DFT results

Crystal	Symmetry	System	Functional	Result	experiment
molybdenum monoboride	I4₁/amd	(100)-plane biaxial strain: +1.6%, cell clamped out of plane	r2SCAN+rVV10+SOC	N(E) within ~0.2 eV of E_F 0.333 states/eV per atom; E_strain 12.33 meV atom⁻¹; average in-plane stress (σ_xx + σ_yy)/2 (tensile > 0) 11.59 GPa	-
CdIr₅	P4/mmm	lattice parameters set to Pt₅Cd values	r2SCAN	N(E) within ~0.2 eV of E_F 0.969 states/eV per atom	-
Ir2PtNi	I-4m2	on the lattice of Ir2CoNi	r2SCAN	N(E) within ~0.2 eV of E_F 0.875 states/eV per atom; avg. Fermi velocity v_F 4.223 10⁵ m/s; spin polarization near E_F 2.23 %; largest local spin magnetic moment μ_spin 0.316 μB	-
AgAuPt₂	P2/m	(001)-plane biaxial strain: +2%, cell clamped out of plane	PBEsol	N(E) within ~0.2 eV of E_F 0.550 states/eV per atom; avg. Fermi velocity v_F 5.633 10⁵ m/s; E_strain 18.60 meV atom⁻¹; average in-plane stress (σ_xx + σ_yy)/2 (tensile > 0) 8.790 GPa	-
Mo₂NbRu	F4̄3m	-	LDA	N(E) within ~0.2 eV of E_F 0.976 states/eV per atom	-
Co7Cu	Fm-3m	-	LDA	N(E) within ~0.2 eV of E_F 1.214 states/eV per atom; spin polarization near E_F -59.39 %; largest local spin magnetic moment μ_spin 1.534 μB	-
cubic CaFeO3	Pm-3m	on the lattice of SrFeO3	r2SCAN	N(E) within ~0.2 eV of E_F 0.160 states/eV per atom; spin polarization near E_F 17.90 %; largest local spin magnetic moment μ_spin 3.314 μB	CaFeO3 (Pnma): ordered moment = 3.5 μB (for Fe, the larger of two Fe moments, in a spiral model, at 15 K, by neutron diffraction, on a powder)
rock-salt TaC	Fm-3m	+1.5% uniaxial strain along [111]	PBEsol	N(E) within ~0.2 eV of E_F 0.311 states/eV per atom; avg. Fermi velocity v_F 9.504 10⁵ m/s; E_strain 3.237 meV atom⁻¹; axial stress under uniaxial loading (tensile positive) 6.546 GPa	-
Ni₂Sc₂Si	Immm	-	r2SCAN	N(E) within ~0.2 eV of E_F 0.732 states/eV per atom; free-carrier plasma energy averaged over all directions 4.415 eV; direction-averaged resistivity scaling figure of merit (ρ_0λ) 10.90 10⁻¹⁶ Ω m²	-
MgNi₃S₄	P4̄3m	[001], [110] shear strain component = +3%	HSE06	N(E) within ~0.2 eV of E_F 0.539 states/eV per atom; E_strain 0.475 meV atom⁻¹; shear stress τ 0.356 GPa	-
HgSeSn	Cmme	(001)-plane biaxial strain: +2%, cell clamped out of plane	LDA	N(E) within ~0.2 eV of E_F 0.127 states/eV per atom; average in-plane stress (σ_xx + σ_yy)/2 (tensile > 0) 2.543 GPa	-
AuZn₄Zr	P6/mmm	-0.8% equibiaxial strain in (112̄0)	HSE06	N(E) within ~0.2 eV of E_F 0.354 states/eV per atom; E_strain 1.406 meV atom⁻¹; average in-plane stress (σ_xx + σ_yy)/2 (tensile > 0) -1.776 GPa	-